First-principles data

formula; symmetry; case; theory; result; experiment
Nb2Cu; P63/mmc; -; GGA-PBEsol; density of states within about 0.2 eV of the Fermi level 0.895 states/eV per atom; -
monoclinic Cu4Ag2PdIn3Sn2; Pm, no. 6; +2% uniaxial strain along [001]; r2SCAN meta-GGA; "density of states within about 0.4 eV of the Fermi level 0.339 states/eV per atom; uniaxial stress, positive in tension 1.124 GPa"; -
TiSn2Se6 (titanium tin selenide); -; 2D form, +2% biaxial strain in its plane; r2SCAN meta-GGA; ionization energy 6.20 eV; -
AgAlTe2; I-42d; -; HSE06 hybrid DFT; theoretical band gap 2.07 eV; band gap = 2.3 eV